Formula	Symmetry	System	Method	Volume per atom [Å³ per atom]	lab value
Nd5Co21B4	P6/mmm, no. 191	-	GGA-PBE	13.1	volume = 13.25 Å³/atom (diffraction)
Ca2ZrTiO6	P4mm, no. 99	-	SevenNet-0 (machine-learned potential)	14.2	-
SbB3N4	C2/m, no. 12	-	rev-vdW-DF2	11.1	-
HfNbO4	Pmmn, no. 59	(001) in-plane biaxial strain of +1.5%	PET-OMAD-S (machine-learned potential)	10.8	-
TiSi	Cmmm, no. 65	(001) in-plane biaxial strain of +0.75%	GGA-PBE	14.7	-
Cd2CrO4	Pbam, no. 55	-	PBE+U	12.1	-
CuSbPCl	P3m1, no. 156	-	PBE+D3(BJ)	20.4	-
Cs2PbO3	Cmcm, no. 63	(001) in-plane biaxial strain of +2%	GGA-PBEsol	22.8	-